DFT results

## LaLuV2O8 (I-4m2)
r2SCAN+D3(BJ)-ATM results
remark: without LO-TO splitting
highest-frequency Γ mode without LO–TO splitting: 920 cm-1

## MgLaCuP2 (P3m1)
PBEsol+D3(BJ) results
stiffness matrix element C33: 150.9 GPa
stiffness matrix element C44: 45.23 GPa
ν (Hill average): 0.271
vL (polycrystal): 5.633 km/s
shear sound speed (polycrystalline): 3.158 km/s
Debye temperature derived from elastic moduli: 389.1 K

## Sr2TlIO6 (R3)
PBEsol results
bulk modulus: 54 GPa

## Hg3Mg3Se5Te (P3m1)
TASK results
calculated VBM–CBM gap: 0.9 eV

## Cu3ScAl2O6 (C2/m)
PET-MAD-S 1.6 (machine-learned potential) results
shear modulus (VRH average): 74.69 GPa
VRH-averaged elastic modulus E: 195.1 GPa
ω_max(Γ) of the simulation cell: 738.5 cm-1
mixing energy relative to CuAlO2 and CuScO2 in the R-3m structure: 38.05 meV per atom
ν (Hill average): 0.306
vL (polycrystal): 7.355 km/s

## RhPd5 (P4/mmm)
PBEsol results
remark: without LO-TO splitting
highest-frequency Γ mode without LO–TO splitting: 233 cm-1

## Nb5VMo2 (C2), -4.5% uniaxial strain along [100], other dimensions held
r2SCAN+rVV10 results
density of electronic states g(E) within roughly 0.2 eV on either side of the Fermi level: 0.883 states/eV per atom

## Ta2CrCu (Fm-3m)
PBEsol results
stiffness matrix element C44: 64.91 GPa
ν (Hill average): 0.391
vL (polycrystal): 4.618 km/s
shear sound speed (polycrystalline): 1.953 km/s
Debye temperature derived from elastic moduli: 269.1 K

## Cd3In3P3SeS2 (Cm)
HISS results
volume: 26 Å^3/atom

## Li2Zn3 (P-3m1)
HSE06 results
calculated VBM–CBM gap: 0.0 eV

## YSc3O6 (R-3)
HLE17 results
calculated VBM–CBM gap: 4.4 eV

## rock-salt PbSe, -3.6% uniaxial strain along [111]
GFN1-xTB (tight binding) results
volume: 26 Å^3/atom
observed: unstrained PbSe (Fm-3m): volume 28.45 Å³/atom (120 K, diffraction)

## MgPdCuGa (F-43m)
HSE12s results
minimum optical phonon frequency ω_min at the Γ point (imaginary modes negative): 104.9 cm-1

## In7P6Sb (R3m), +1.5% shear strain between [1-100] and [11-20]
PET-OMAD-S (machine-learned potential) results
remark: without LO-TO splitting
highest-frequency Γ mode without LO–TO splitting: 324 cm-1

## Rb2AsBr5 (I4mm)
r2SCAN+D4 results
minimum optical phonon frequency ω_min at the Γ point (imaginary modes negative): 20.66 cm-1
mean electronic dielectric constant ε∞: 3.337
directionally averaged long-wavelength refractive index: 1.827
birefringence Δn (ne − no): -0.205

## KRbCl2F2 (Cmcm)
r2SCAN+D4 results
conduction-band effective mass: 1.71 m₀

## Co3TlAl2 (P4/mmm)
PET-OMat-S (machine-learned potential) results
remark: without LO-TO splitting
highest-frequency Γ mode without LO–TO splitting: 367 cm-1

## Sr3Ca3Ga4As8 (C2)
PBEsol results
hole effective mass (harmonic mean over directions): 0.194 m₀
shear modulus (VRH average): 26.96 GPa
VRH-averaged elastic modulus E: 68.29 GPa
ω_max(Γ) of the simulation cell: 251.1 cm-1
mixing energy relative to Ca3Ga2As4 and Sr3Ga2As4 in the C2/c structure: 5.754 meV per atom
ν (Hill average): 0.267

## Ba3SiSe4O (R3m)
PBEsol results
bulk modulus: 38 GPa

## NiCo2Sn2 (P-6m2)
HSE06 results
remark: not the ground state
density of electronic states g(E) within roughly 0.2 eV on either side of the Fermi level: 0.284 states/eV per atom
spin polarization near the Fermi level: -36.05 %
max. atomic spin moment ms: 1.952 Bohr magnetons

## PbCdSn2S4 (P2/m)
LDA results
volume: 23 Å^3/atom

## Ge7S3Se4 (R3m)
r2SCAN results
remark: doubtful: it relaxed to a cell whose proportions differ from the given one's by over 8%
calculated min. direct gap: 0.736 eV

## Hg3SSe2 (Cmc2_1)
Stillinger-Weber (force field) results
shear modulus (VRH average): 20.47 GPa
VRH-averaged elastic modulus E: 54.82 GPa
ν (Hill average): 0.339
vL (polycrystal): 3.222 km/s
shear sound speed (polycrystalline): 1.591 km/s
Debye temperature derived from elastic moduli: 177.1 K

## K4H2ClBr (P2/m)
HSE06 results
volume: 29 Å^3/atom